Calculated properties

compound & symmetry & system & theory & result & measured \\
\hline
orthorhombic Ga$_2$Fe$_3$Ge$_4$ & Cmcm & - & r2SCAN meta-GGA & volume 14.3 A^3/atom & - \\
ScHf5N6 & C2/m & interstitial P & r2SCAN meta-GGA & change in total magnetic moment of the cell on adding one P atom 0.00 μ_B & - \\
orthorhombic Cr$_{10}$SrO$_{15}$ & Cmce & - & r2SCAN meta-GGA & site magnetic moment (max.) 2.65 μ_B; μ$_{0M}$ 0.00 T; magnitude of the spin polarisation P at the Fermi energy 0.00 %; energy advantage of parallel spin alignment over the best alternative arrangement -85 meV per magnetic atom & - \\
τ-Co$_{21}$Zr$_2$B$_6$ & - & (100) face & r2SCAN meta-GGA & specific surface energy 2.62 J/m^2 & - \\
rhombohedral Ga$_2$CuLi$_2$ & R$\bar{3}$m & (01$\bar{1}$8) face & r2SCAN meta-GGA & workfunction 3.57 eV & - \\
UCoGa5 & P4/mmm & (112) surface & r2SCAN meta-GGA & workfunction 4.03 eV & - \\
MnGe & P6/mmm & - & r2SCAN meta-GGA & site magnetic moment (max.) 2.43 μ_B; μ$_{0M}$ 0.85 T; magnitude of the spin polarisation P at the Fermi energy 27 %; energy advantage of parallel spin alignment over the best alternative arrangement 41 meV per magnetic atom & MnGe (B20, P213): ordered moment = 1.81 μB (for Mn, neutron powder diffraction); MnGe (cubic B20 (FeSi type), P213): saturation moment per atom = 1 μB (ceramic, high-field magnetisation) \\
Lu2Rh3Ge & R-3m & (21-31) surface & r2SCAN meta-GGA & specific surface energy 1.77 J/m^2 & - \\